Calculated properties

YbCu$_2$Si$_2$ in I4/mmm, (100) surface plane, 3.9 Å thick layer by DFT (PBEsol) → theoretical energy gap 0.00 eV; vs measured: bulk YbCu2Si2 (I4/mmm): band gap = 0 eV (a metal, no gap)
CuHgSI in Pna21, (100) surface, 10.6 Å film by SCAN+rVV10 (remark: doubtful: it includes the strain energy of another functional's geometry) → γ$_{surf}$ 0.25 J/m^2